DFT results

Compound  Symmetry  System  Method  Remark  Volume [Å³ per atom]  experiment
tetragonal Ca2Rh  I4/mmm  -  DFT (r2SCAN)  -  27  -
purple plague (AuAl2)  -  +1% (111) biaxial strain  MACE-MPA-0 (machine-learned potential)  -  19  unstrained AuAl2 (Fm-3m): volume = 18.00 Å³/atom (diffraction)
tetragonal Pb2YFe3O8  P4/mmm  -  PET-OMat-S (machine-learned potential)  -  13  -
monoclinic BeP2  P21/c  -  DFT (PBEsol)  -  16  -
tetragonal Zr2Ti2BiSb  I4mm  -  hybrid DFT (HSE06)  -  21  -
rhombohedral Ag2IrBr6  R-3  -  rVV10  -  27  -
wurtzite InSb  -  -  DFT (r2SCAN)  -  35  InSb (F-43m): volume = 33.98 Å³/atom (diffraction)
tetragonal CaMgAuSi2  I-4m2  -  DFT (r2SCAN)  -  19  -
monoclinic Ge2TeS3  C2  +0.5% uniaxial strain parallel to [010]  DFT (PBEsol)  -  26  -
monoclinic In4SiO8  C2/m  under 16 GPa pressure  DFT (PBEsol)  -  11  -
Mn4Pt2CuAg  C222  +1% biaxial strain in the (001) plane  DFT (PBEsol)  -  14  -
triclinic Mg3ZnPb2S4Se2  P1  +1.5% (001) biaxial strain  DFT (PBEsol)  -  26  -
hexagonal Si2Ge  P63/mmc  -  PET-OMat-S (machine-learned potential)  -  17  -
orthorhombic Y4IrS3  Cmmm  -  DFT (PBEsol)  -  21  -
orthorhombic In2Al3PAs4  Imm2  -  MACE-MPA-0 (machine-learned potential)  -  25  -
orthorhombic Nb2PtSi2  Immm  -  DFT (PBEsol)  -  15  -
trigonal WNb2S2Te4  P3m1  -  r2SCAN+D3(BJ)  -  24  -
rhombohedral In3Ga2AsSb4  R3m  -  WC  -  31  -
Mn2CoGe  P4/mmm  -  hybrid DFT (HSE06)  doubtful: it relaxed to a cell whose proportions differ from the given one's by over 8%  15  -
trigonal PtNi3Cu2  P-3m1  -  EAM (force field)  -  11  -
tetragonal CuGaBr4  I-4  -  AM05  -  31  -
orthorhombic Hf2Ti2Hg2AlGa  Pmm2  -  DFT (r2SCAN)  -  18  -
monoclinic Hf2ZrVMn2Si4  Cm  +1.6% uniaxial strain parallel to [010]  DFT (r2SCAN)  -  15  -
tetragonal TaAuCu  P4/nmm  -  DFT (r2SCAN)  -  16  -